Calculated properties

We ran HSE on rock-salt LaN (Fm-3m) (at 6 GPa) (remark: doubtful: the result may have an error that comes from the set-up or the analysis) and found that its volume is 17.9 Å³ per atom. In the lab, LaN (Fm-3m) at ambient pressure shows a volume of 18.62 Å³/atom (diffraction).
We ran HSE on Ba3CaO6Sr2 (C2) and found that its volume is 18.6 Å³ per atom.
We ran PET-OMat-S (machine-learned potential) on NiTi7 (Im-3m) and found that its volume is 16.1 Å³ per atom.
We ran MACE-MPA-0 (machine-learned potential) on AgAlMo8Nb4Ti2 (C2/m) (uniaxial strain ε = +0.8% along [100]) and found that its volume is 16.6 Å³ per atom.
When Mg2S2Te3Zn3 (R3m) (uniaxial strain ε = -2% along [1-100]) is calculated with r²SCAN, the volume is 26.2 Å³ per atom.
When HfSnS4 (P-3m1) is calculated with PET-OMat-S+D3(BJ) (machine-learned potential), the volume is 22.1 Å³ per atom.
When Al5NiTaW (Pmm2) is calculated with GGA-PBEsol, the volume is 14.6 Å³ per atom.
We ran r²SCAN on AsBaRb (P-62m) and found that its volume is 37.4 Å³ per atom.
We ran PBEsol+SOC on AsTe (Fm-3m) (uniaxial strain ε = -0.5% along [001]) and found that its volume is 25.0 Å³ per atom.
We ran MACE-MPA-0 (machine-learned potential) on Al2Mg2MnS6 (C2/m) and found that its volume is 18.1 Å³ per atom.
We ran GGA-PBEsol on Ga2O5Zr (Cmcm) and found that its volume is 12.1 Å³ per atom.
When Pt4W (I4/m) is calculated with GGA-PBEsol, the volume is 15.0 Å³ per atom.
When AlCuV (P4/nmm) is calculated with r²SCAN, the volume is 13.2 Å³ per atom.
When AlNaS2 (R-3m) is calculated with GGA-PBEsol, the volume is 21.2 Å³ per atom.
When AlInSeTe3Zn (P1) is calculated with GGA-PBEsol, the volume is 29.7 Å³ per atom.
We ran rVV10 on C5H9NO6S (P-1) (uniaxial strain ε = +1.5% along [001]) and found that its volume is 9.7 Å³ per atom. Measurements on unstrained C5H9NO6S (P-1) find a volume of 10.08 Å³/atom (295 K, diffraction).
We ran SG4 on As3Pb2Sb3SnZn3 (Cm) and found that its volume is 28.2 Å³ per atom.
When La4Y4SnGe3N2 (Amm2) is calculated with r²SCAN, the volume is 25.5 Å³ per atom.
We ran GGA-PBEsol on Au2Ni3PdTa2 (Ibam) (50% unlike-species pairs, Ibam ordering) and found that its volume is 14.1 Å³ per atom.
We ran rev-vdW-DF2 on Mo3S3Se5V (P3m1) and found that its volume is 19.2 Å³ per atom.
We ran r²SCAN on AgO6OsTa (P312) (-1% biaxial strain parallel to (0001)) and found that its volume is 12.5 Å³ per atom.
When FeInO8Ta2 (Cm) is calculated with HSE, the volume is 13.5 Å³ per atom.
When NaSn2Te3 (Immm) is calculated with r²SCAN, the volume is 31.1 Å³ per atom.
When AgCd2AlSe4 (Cm) is calculated with AM05, the volume is 26.3 Å³ per atom.
When CoGe2Ni2Ti (P4mm) is calculated with HSE, the volume is 13.7 Å³ per atom.
We ran CHGNet 0.3.0 (machine-learned potential) on TiSiO4 (titanium orthosilicate) (Cmmm) and found that its volume is 9.3 Å³ per atom.
We ran MACE-MPA-0 (machine-learned potential) on Ba4RhP (C2/m) (+0.8% biaxial strain in the (001) plane) and found that its volume is 48.5 Å³ per atom.
We ran PET-MAD-S 1.6+D3(BJ) (machine-learned potential) on Li3PSe4 (Pmn21) (-2.4% biaxial strain in the (010) plane) and found that its volume is 21.9 Å³ per atom.
When Hg4Mg2SSe5 (P1) is calculated with HSE, the volume is 27.8 Å³ per atom.
We ran GGA-PBEsol on Al3Au4Ba3Cd (Cm) and found that its volume is 24.2 Å³ per atom.
We ran PET-OMat-S (machine-learned potential) on trirutile lithium hexafluorotitanate (under 6 GPa) and found that its volume is 10.1 Å³ per atom. When Li2TiF6 (P42/mnm) at ambient pressure is measured, the volume is 10.64 Å³/atom (diffraction).
We ran r²SCAN on ordered Si0.2Ge0.8 (R-3m) (+1% biaxial strain parallel to (11-20)) and found that its volume is 22.6 Å³ per atom.